First-principles data

formula & space group & case & theory & remark & result & experiment \\
\hline
RuAs2 & Pnnm, orthorhombic & lattice fixed to that of RuP2 & HSE06 & - & theoretical Eg 0.89 eV & unstrained RuAs2 (Pnnm): band gap = 0.69 eV (powder, temperature-dependent resistivity) \\
LiSrTiH6 & F-43m, cubic & - & PET-OMat-S (machine-learned potential) & - & enthalpy of formation -0.22 eV/atom & - \\
WMoS2Se2 & P-6m2 & - & PBE & - & theoretical lowest direct band-gap energy E_dir 1.158 eV & WMoS2Se2 (alloy, P63/mmc): optical gap = 1.74 eV (nanostructure, UV-Vis absorbance) \\
WMo2S4TeSe & - & freestanding sheet, -3% in-plane biaxial strain & PBEsol & - & mean nearest-neighbor separation 2.420 angstrom; vertical height h between the lowest and highest atoms 3.783 angstrom; shortest Mo–neighbor distance in the first coordination shell 2.360 angstrom; maximum distance from Mo to its first-shell neighbors 2.694 angstrom & - \\
FeCo3 & P-6m2, hexagonal & - & PBE & - & total magnetic moment per atom 1.83 Bohr magnetons per atom & - \\
CoNi2Si6 & P-3m1, trigonal & - & SevenNet-0 (machine-learned potential) & - & enthalpy of formation -0.42 eV/atom & - \\
α-CsCl & - & - & GW (G₀W₀@PBE) & - & theoretical Eg 7.88 eV & band gap = 8.3 eV \\
Si7C4Ge3 & R3m, rhombohedral & at p = 3 GPa & AM05 & - & density of states N(E) averaged over approximately EF ± 0.4 eV 0.237 states/eV per atom & - \\
SnSiO4 & F-43m, cubic & - & SCAN & doubtful & direction-averaged hole mass mh (harmonic mean) 2.598 m0 & - \\
Rb4CrPtF12 & R-3m, rhombohedral & - & PET-OMat-S (machine-learned potential) & - & lowest zone-center optical phonon frequency (negative if imaginary) 29.27 1/cm & - \\
TaNbCN & Pmm2 & +1% uniaxial strain along [010] & PET-OMat-S (machine-learned potential) & - & mean atomic volume 11.4 A^3/atom & - \\
fcc Ni & - & - & EAM (force field) & - & Hill shear modulus 85.47 GPa; modulus of elasticity (Hill average) 221.3 GPa; c11 244.4 GPa; c12 147.2 GPa; c44 124.7 GPa & shear modulus = 76 GPa (typical value), Young's modulus = 214 GPa (cold drawn), C11 = 246.5 GPa (fcc), C12 = 151 GPa, C44 = 118.5 GPa (single crystal, 298 K, demagnetised) \\
LaOH & Fddd, orthorhombic & at p = 12 GPa & HSE06 & - & theoretical lowest direct band-gap energy E_dir 3.087 eV & - \\
TaW & Cmmm, orthorhombic & uniaxial strain ∥ [100]: -1.5% & PBEsol & - & maximum distance from W to its first-shell neighbors 2.783 angstrom; strain averaged over the two transverse directions 0.504 % & - \\
HfZrTi2O8 & Pm & - & PBE & - & theoretical lowest direct band-gap energy E_dir 3.145 eV & - \\
MgZnSe2 & P3m1 & - & PBE & - & mean atomic volume 25.2 A^3/atom & - \\
GeSi13 & R3m & +2% biaxial strain in the (0001) plane & PET-OMAD-S (machine-learned potential) & - & mean atomic volume 20.8 A^3/atom & - \\
InGa3As4 & P-43m, cubic & - & PBE & - & lattice constant a 5.860 angstrom; ρ 5.147 g/cm^3; mean nearest-neighbor separation 2.523 angstrom & - \\
Sr2CaRu3O9 & Cmmm & - & SevenNet-0 (machine-learned potential) & - & mean atomic volume 12.5 A^3/atom & - \\
cubic Laves phase MgCu2 & - & ε_biax = -2.25% in the (111) plane & PET-OMAD-S (machine-learned potential) & - & mean atomic volume 13.5 A^3/atom & unstrained MgCu2 (Fd-3m): volume = 14.42 Å³/atom (diffraction) \\
K3NaTe2O8 & P-3m1 & - & LAK & - & mean atomic volume 17.0 A^3/atom & - \\
Si3C2Ge & P3m1, trigonal & at p = 6 GPa & PET-MAD-S 1.6 (machine-learned potential) & - & mean atomic volume 12.5 A^3/atom & - \\
GaAlN2 & P2/m & - & PBEsol & - & average N-site bond length (4 nearest neighbors) 1.847 angstrom & - \\
α-MnTe & - & uniaxial strain ∥ [0001]: -4.5% & LDA & doubtful & density of states N(E) averaged over approximately EF ± 0.2 eV 0.413 states/eV per atom & - \\